| crystal | symmetry | system | theory | calculated band gap [eV] | observed |
|---|---|---|---|---|---|
| Ge$_2$PtS$_4$Se$_2$ | P$\bar{3}$m1 | using the Sn$_2$PtS$_4$Se$_2$ cell parameters | rev-vdW-DF2 | 0.00 | - |
| InGaSb$_2$ | P3m1 | (0001) biaxial strain, ε$_∥$ = -3%, ε$_⊥$ = 0 | PW91 | 0.00 | unstrained Ga0.5In0.5Sb (alloy, F-43m): band gap 0.34 eV |
| Hf$_5$ZrN$_6$ | P2/m | +1% [010] uniaxial strain | LDA | 0.00 | - |
| Pd$_3$P$_2$S$_8$ | P$\bar{3}$m1 | - | GLLB-SC | 2.51 | optical gap 2.2 eV (trigonal, approximate) |
| ZrSSe | P6$_3$mc | - | HSE06@PBE | 1.57 | ZrSSe (alloy, P-3m1): band gap 1.32 eV (optical absorption) |
| CrOCl | - | sheet, +0.8% biaxial strain in its plane | HSE06 | 3.35 | - |
| rock-salt NaF | - | - | revPBE | 6.10 | band gap 11.5 eV |
| HfZrO4 | P-4m2 | +3.38% shear strain between [110] and [001] | GW (G0W0@PBEsol) | 5.96 | - |
| BaPbTi$_2$O$_6$ | Pmm2 | [001]–[010] shear strain: +1.5% | PBEsol | 1.99 | - |
| InAlN$_2$ | C2 | - | HSE06@PBE | 2.05 | Al0.5In0.5N (alloy, wurtzite, P63mc): optical gap 2.56 eV (film, sputtered on sapphire, degenerate n-type 10^20-10^21 cm-3, Burstein-Moss shifted) |
| pyrochlore Pb$_2$Nb$_2$O$_7$ | - | - | HSE06@PBE | 2.52 | - |
| Mg3CdZn2Te6 | Pm | - | HSE06@PBE | 2.06 | - |